DFT results

Formula & Symmetry & System & Theory & Result & experiment \\
\hline
CdAl$_2$O$_4$ & P2$_1$/m, #11 & +2% biaxial strain in the (001) plane & DFT-LDA & calculated bandgap 2.47 eV & - \\
FeUS3 & Cmcm & uniaxially strained by +2.4% along [001], zero transverse strain & OFR2 & D(E) averaged from about 0.2 eV below to about 0.2 eV above E$_F$ 0.678 states/eV per atom; spin polarization ratio near the Fermi energy 97.38 %; largest local spin magnetic moment μ$_{spin}$ 1.945 μ_B & - \\
wurtzite ZnPo & - & +1% biaxial strain in the (0001) plane & HSE06 hybrid DFT & calculated E$_g$^dir 0.426 eV; E$_{strained}$ − E$_{unstrained}$ 1.430 meV per atom; half-trace of the in-plane stress tensor (compression negative) 0.855 GPa & - \\
FeCo$_4$Pt$_6$Cu & Pmm2, #25 & - & HSEsol & calculated bandgap 0.00 eV & - \\
AlInS$_2$ & R3m, #160 & - & RPA@r2SCAN & heat of formation -1.04 eV/atom & - \\
HgMg$_3$S$_3$Te & R3m, #160 & - & r2SCAN meta-GGA & heat of formation -1.18 eV/atom & - \\
C$_{10}$H$_5$Cl$_2$NO$_2$ & P$\bar{1}$, #2 & at 3 GPa & HSE06+D3 & atomic volume 10.0 A^3/atom & C10H5Cl2NO2 (P-1) at ambient pressure: volume = 11.82 Å³/atom (173 K, diffraction) \\
Pb2CoO2Cl2 & I4/mmm & - & PBEsol+DMFT & maximum long-time d-shell magnetic moment in the paramagnetic phase 2.861 μ_B; max. instantaneous d moment 2.890 μ_B & - \\
NiCuAl$_2$ & P4/mmm, #123 & +1% biaxial strain in the (001) plane & DFT-LDA & atomic volume 12.0 A^3/atom & - \\
HfPtVS$_6$ & P312, #149 & - & r2SCAN+D3(BJ) & atomic volume 19.9 A^3/atom & - \\
In$_3$BP$_4$ & R$\bar{3}$m, #166 & at 6 GPa & AM05 & calculated bandgap 0.00 eV & - \\
Ti6PdSn & P3 & - & r2SCAN meta-GGA & cell parameter a 7.269 Å; c lattice constant 8.866 Å; theoretical density 6.290 g/cm^3; mean nearest-neighbor separation 2.619 Å & - \\